Q: What does DFT-r2SCAN give for Bi2(SeO4)(TeO3)2 [C2/c]?
A: The calculated band gap is 3.98 eV.

Q: What does DFT-r2SCAN give for brownmillerite-type AlMnCa2O5?
A: The calculated band gap is 0.00 eV.

Task: estimate the DFT-r2SCAN result for Mg3MoO6 [R-3].
Answer: calculated band gap 2.81 eV

Q: What does r²SCAN+U give for CoNiF4 [Cmmm]?
A: The calculated band gap is 3.84 eV.

Task: estimate the r²SCAN+U result for MnCsF4 [P4/n].
Answer: calculated band gap 1.99 eV

Task: estimate the DFT-r2SCAN result for Ga2Mg2SrN4 [Cm].
Answer: calculated band gap 2.31 eV

Task: estimate the r²SCAN+U result for Fe9Ca2O13 [C2/m].
Answer: calculated band gap 0.00 eV

Task: estimate the DFT-r2SCAN result for In3Ca9O2 [C2/m].
Answer: calculated band gap 0.00 eV

Task: estimate the r²SCAN+rVV10 result for Al2Se5 [C2/m].
Answer: calculated band gap 1.53 eV

Q: What does DFT-r2SCAN give for Ca6SeS5 [C2/m]?
A: The calculated band gap is 2.73 eV.

Task: estimate the DFT-r2SCAN result for SnGe3O8 [Immm].
Answer: calculated band gap 2.10 eV

Q: What does DFT-r2SCAN give for ZnGdAsO [P4/nmm]?
A: The calculated band gap is 1.36 eV.

Q: What does DFT-r2SCAN give for ZrHfBa2O6 [Fm-3m]?
A: The calculated band gap is 3.94 eV.

Task: estimate the DFT-r2SCAN result for OsMg2BaH8 [P42/mmc].
Answer: calculated band gap 2.52 eV

Q: What does DFT-r2SCAN give for Cu2BaSe2 [I4/mmm]?
A: The calculated band gap is 0.69 eV.
Experimentally, Cu2BaSe2 (Pnma) has an optical gap of 1.8 eV (roughly, at room temperature, by optical transmission and diffuse reflectance, on a polycrystal).

Q: What does DFT-r2SCAN give for Sr2LaIrO6 [P21/c]?
A: The calculated band gap is 0.00 eV.

Task: estimate the r²SCAN+U result for Ni2CuO4 [Fd-3m].
Answer: calculated band gap 0.00 eV

Q: What does DFT-r2SCAN give for Zn7Ba6F26 [C2/m]?
A: The calculated band gap is 5.30 eV.

Q: What does DFT-r2SCAN give for CuBiF6 [R-3]?
A: The calculated band gap is 0.96 eV.

Task: estimate the DFT-r2SCAN result for Zn2Ba2O2TeSe [P3m1].
Answer: calculated band gap 1.48 eV

Q: What does DFT-r2SCAN give for Mn6ZnGaN2 [Fm-3m]?
A: The calculated band gap is 0.00 eV.

Q: What does DFT-r2SCAN give for Sr2RhZrO6 [C2/m]?
A: The calculated band gap is 0.00 eV.

Q: What does r²SCAN+rVV10 give for Y3N2 [R-3m]?
A: The calculated band gap is 0.00 eV.

Q: What does r²SCAN+U give for Co2SeO3F2 [Pnma]?
A: The calculated band gap is 3.71 eV.

Task: estimate the DFT-r2SCAN result for GaAg2BSe4 [I-4].
Answer: calculated band gap 1.33 eV

Task: estimate the DFT-r2SCAN result for SnF3 [Fm-3m].
Answer: calculated band gap 3.38 eV

Task: estimate the r²SCAN+rVV10 result for Ag2BaGeSe4 [I222].
Answer: calculated band gap 0.39 eV
When it is measured, the band gap is 1.57 eV (298 K, diffuse reflectance).

Task: estimate the DFT-r2SCAN result for Ba3InB9O18 [P63/m].
Answer: calculated band gap 5.66 eV

Task: estimate the r²SCAN+U result for V4SrO10 [Cm].
Answer: calculated band gap 0.62 eV

Task: estimate the r²SCAN+rVV10 result for CdHgTe2 [Cm].
Answer: calculated band gap 0.32 eV

Q: What does r²SCAN+U give for Rb2V3O8 [P4bm]?
A: The calculated band gap is 1.73 eV.

Task: estimate the DFT-r2SCAN result for IrNd2K2O7 [R-3c] (remark: 4f levels left out).
Answer: calculated band gap 1.01 eV